First-principles data

In the lab, ScRu (Pm-3m) shows a volume of 16.43 Å³/atom (diffraction). When B2 ScRu (Pm-3m) is calculated with r2SCAN, the average volume per atom is 16.3 A^3/atom.
We ran PBE on AlBP2 (R3m) and found that its average volume per atom is 16.4 A^3/atom.
We ran PET-OMAD-S (machine-learned potential) on Ti2RuCu (P4mm) and found that its average volume per atom is 14.0 A^3/atom.
When CdS (F-43m) is measured, the volume is 24.81 Å³/atom (diffraction). When CdS (P63mc) is calculated with PET-OMat-S+D3(BJ) (machine-learned potential), the average volume per atom is 25.2 A^3/atom.
Measurements on unstrained SiC (P63mc) find a volume of 10.34 Å³/atom (diffraction). When 2H-SiC (P63mc) (-2.4% uniaxial strain along [0001]) is calculated with Vashishta (force field), the average volume per atom is 10.1 A^3/atom.
We ran LDA on berndtite (SnS2) (P-3m1) and found that its average volume per atom is 21.7 A^3/atom.
When HfZr2N3 (P-3m1) is calculated with r2SCAN, the average volume per atom is 11.9 A^3/atom.
We ran PET-OMAD-S (machine-learned potential) on Mg6Sb3As (Cm) and found that its average volume per atom is 24.5 A^3/atom.
We ran PBEsol on Y3TlZn2 (P-3m1) and found that its average volume per atom is 23.4 A^3/atom.
Experimentally, Be (P63/mmc) has a volume of 8.11 Å³/atom (diffraction). We ran PBE on Be (P63/mmc) and found that its average volume per atom is 7.9 A^3/atom.
We ran MACE-MPA-0 (machine-learned potential) on BaIn4 (I4/mmm) and found that its average volume per atom is 31.1 A^3/atom.
When ZrSc3N4 (Pm-3m) is calculated with PBEsol, the average volume per atom is 11.3 A^3/atom.
We ran MACE-MPA-0 (machine-learned potential) on NiAs-type ScTe (P63/mmc) (-2.4% uniaxial strain along [0001]) and found that its average volume per atom is 25.6 A^3/atom.
When Hf2ZrC2N (P-3m1) is calculated with PBE, the average volume per atom is 12.5 A^3/atom.
When WC-type HfS (P-6m2) is calculated with PBE, the average volume per atom is 17.2 A^3/atom.
When WGe2Ru (Fm-3m) is calculated with r2SCAN, the average volume per atom is 14.4 A^3/atom.
Experiment gives TiH2 (Fm-3m) a volume of 7.42 Å³/atom (diffraction). When TiH2 (P42/mnm) is calculated with r2SCAN, the average volume per atom is 8.2 A^3/atom.
In the lab, unstrained Sb (R-3m) shows a volume of 29.99 Å³/atom (78 K, diffraction). We ran PBE on rhombohedral Sb (R-3m) (-1% biaxial strain in the (10-10) plane) and found that its average volume per atom is 32.1 A^3/atom.
In experiments on Ba (Im-3m) at ambient pressure, the volume is 63.44 Å³/atom (300 K, diffraction). We ran revPBE on Ba (Im-3m) (at 4.5 GPa) and found that its average volume per atom is 47.8 A^3/atom.
When wurtzite MgSe (P63mc) is calculated with PBE, the average volume per atom is 26.9 A^3/atom.
When SrClF (P4/nmm) is measured, the volume is 19.74 Å³/atom (diffraction). When SrClF (F-43m) is calculated with PET-OMAD-S (machine-learned potential), the average volume per atom is 22.3 A^3/atom.
When ordered Ge0.25Si0.75 (P-4m2) (+2.4% biaxial strain in the (110) plane) is calculated with PET-OMAD-S (machine-learned potential), the average volume per atom is 21.1 A^3/atom.
As measured, OsSe2 (Pa-3) has a volume of 17.52 Å³/atom (diffraction). We ran PBE on OsSe2 (Pa-3) and found that its average volume per atom is 18.0 A^3/atom.
We ran MACE-MPA-0 (machine-learned potential) on K2SrC2O6 (R-3m) and found that its average volume per atom is 15.7 A^3/atom.